CoP in Pnma
functional: r²SCAN
bulk modulus: 200 GPa

Fe4Co3Ni in P2/m
functional: r²SCAN
bulk modulus: 196 GPa

CaBiO(PO4) in P-1
functional: r²SCAN+rVV10
bulk modulus: 61 GPa

3R-MoS2 in R3m
functional: r²SCAN+D4
bulk modulus: 55 GPa
experimental value: bulk modulus 49 GPa (3-layer polytype, powder, 300 K, synchrotron X-ray diffraction)

Mn2Fe5 in P-1, #2
functional: r²SCAN
bulk modulus: 122 GPa

Co3Pd4Be5 in P4/mmm, #123
functional: r²SCAN
bulk modulus: 185 GPa

InBi2 in C2/m
functional: r²SCAN+rVV10
bulk modulus: 42 GPa

TaCo3Ru4 in Im-3m, #229
functional: r²SCAN
bulk modulus: 231 GPa

Be3Zr2O7 in P-421m
functional: r²SCAN
bulk modulus: 200 GPa

CaAl2O4 in P63, #173
functional: r²SCAN
bulk modulus: 85 GPa

InGe14As in F-43m, #216
functional: r²SCAN
bulk modulus: 64 GPa

LaTi15O24 in R-3, #148
functional: r²SCAN+U
bulk modulus: 185 GPa